According to r2SCAN+rVV10, AsCd2ISb2 (C2/c, no. 15) has an average volume per atom of 30.5 Å3/atom. According to r²SCAN, BaLa3Al4O12 (Im-3m) has an average volume per atom of 11.1 Å3/atom. According to r2SCAN+U, NiO28PTi7V7 (P1, no. 1) has an average volume per atom of 11.3 Å3/atom. According to r2SCAN+D4, AgH2LiO8Si2Zn2 (P1, no. 1) has an average volume per atom of 10.8 Å3/atom. At the r²SCAN level, CaO8SrU2 (R-3m, no. 166) shows an average volume per atom of 13.2 Å3/atom. According to r²SCAN, F4RbSc (Cmcm, no. 63) has an average volume per atom of 17.7 Å3/atom. According to r²SCAN, PSSc (Pnma, no. 62) has an average volume per atom of 16.8 Å3/atom. At the r2SCAN+U level, Co2O7P2 (P21/c, no. 14) shows an average volume per atom of 10.8 Å3/atom. In experiments on it, the volume is 10.99 Å³/atom (173 K, diffraction).